DFT results

With PET-OMAD-S (machine-learned potential), we obtain for hafnium nickel silicide (HfNi₂Si₂) (I4/mmm) (+1.2% (001) biaxial strain) an E_strained − E_unstrained of 1.736 meV atom⁻¹ and a mean in-plane stress σ∥ (positive = tensile) of 1.787 GPa.

Calculations on a sheet of PtTe2 with PET-OMAD-S (machine-learned potential) (remark: without LO-TO splitting) yield an ω_max(Γ) of 188 1/cm.

With SevenNet-0 (machine-learned potential), we obtain for InBiO4 (Cmcm) a mean atomic volume of 15.9 Å³/atom.

With LDA, we obtain for Sc₂GeSiO₇ (C2/m) (ordered C2/m structure with 100% unlike-atom pairs) a CBM effective mass of 1.98 m0.

Calculations on PbSiCl₆ (P312) (+0.75% [112̄0]/[0001] shear strain) with r²SCAN yield a CBM effective mass of 1.33 m0.

With GGA-PBE, we obtain for TaSiC2 (P3m1) (+0.75% biaxial strain in the (0001) plane) a length of lattice vector a of 3.246 Å, a lattice constant c of 10.97 Å, a volumetric mass density of 7.736 g/cc, a mean nearest-neighbour distance of 1.980 Å, a smallest first-neighbour distance of tantalum of 2.036 Å and a longest Ta–X distance (X = first-shell neighbor) of 2.179 Å.

With GGA-PBE, we obtain for ordered SnS₀.₅Se₀.₅ (R3̄m) (-1% (101̄0) biaxial strain) a lattice strain Δd/d0 of the (101̄0) planes of 0.878 %.

Calculations on indium aluminum oxide (InAlO₃) (R32) (under uniaxial strain of +2.25% in the [0001] direction) with HSE06@PBE yield a calculated smallest valence-to-conduction band gap at the same k-point of 4.442 eV.

With GGA-PBEsol, we obtain for lanthanum iron copper oxide (La₄FeCuO₈) (Cmmm) a mean atomic volume of 14.1 Å³/atom.

With HSE06@PBE, we obtain for α-LiAlO₂ (under uniaxial strain of -1.5% in the [0001] direction) a calculated smallest valence-to-conduction band gap at the same k-point of 8.192 eV.

With GGA-PBE, we obtain for iron cobalt nickel boride (Fe₂CoNiB₂) (Pma2) a D(E) averaged from about 0.4 eV below to about 0.4 eV above EF of 0.806 states/eV per atom, a spin polarization near EF of -35.60 % and a largest local spin magnetic moment μ_spin of 2.045 Bohr magnetons.

With HSE, we obtain for Pb₃S₂Se (P2/m) a calculated smallest valence-to-conduction band gap at the same k-point of 0.653 eV.

With revTPSS, we obtain for ZrNi6Si6 (P6/mmm) a D(E) averaged from about 0.4 eV below to about 0.4 eV above EF of 0.562 states/eV per atom.

With PW91, we obtain for AgCu₃As₄S₄ (Pm) (remark: doubtful: it includes the strain energy of another functional's geometry) an enthalpy of formation of -0.15 eV/atom.

Calculations on Mg₂LaSbO₆ (R3̄) with WC yield a calculated smallest valence-to-conduction band gap at the same k-point of 3.703 eV.

With GGA-PBEsol, we obtain for MoOs₂Al intermetallic (Fm3̄m) a c44 of 148.0 GPa, a Poisson's ratio (Voigt–Reuss–Hill average) of 0.318, a longitudinal wave velocity of the polycrystalline aggregate of 5.592 km s⁻¹, a speed of sound (shear waves, polycrystal) of 2.889 km s⁻¹ and a Debye temperature from elastic constants of 398.2 K.

Calculations on MgZnF4 (Cmmm) with LDA (remark: doubtful) yield a hole effective mass (harmonic mean over directions) of 2.165 m0.

With MS2, we obtain for ordered Sn₀.₅Ge₀.₅ (P6₃/mmc) (remark: doubtful) a mean Fermi speed of 9.866 10⁵ m/s.

With r2SCAN+D3(BJ), we obtain for rock-salt BaSe (Fm-3m) (+1.5% biaxial strain in the (001) plane) a mean atomic volume of 37.3 Å³/atom. When unstrained BaSe (Fm-3m) is measured, the volume is 35.94 Å³/atom (diffraction).

With GGA-PBE, we obtain for wurtzite MgO (P6₃mc) an average ε∞ of 3.008. Experiment gives MgO (Fm-3m) an electronic permittivity of 3 (square of refractive index).

With PET-OMat-S (machine-learned potential), we obtain for HfZr₂CN₂ (C2) (under uniaxial strain of +3.6% in the [010] direction) an E_strained − E_unstrained of 16.49 meV atom⁻¹ and a uniaxial normal stress (compression negative) of 12.02 GPa.

Calculations on ruthenium lead silicide (Ru₄Pb₃Si) (R3) with GGA-PBE yield a frequency of the lowest Γ-point optical mode (negative values denote imaginary frequencies) of 57.72 1/cm.

Calculations on ordered Sc₀.₅In₀.₅N (P4/mmm) with PET-OMat-S (machine-learned potential) yield an enthalpy of formation of -0.79 eV/atom.

With GGA-PBEsol, we obtain for δ-Pd₂Al₃ (+1.5% (112̄0) biaxial strain) a D(E) averaged from about 0.2 eV below to about 0.2 eV above EF of 0.236 states/eV per atom and a mean in-plane stress σ∥ (positive = tensile) of 3.563 GPa.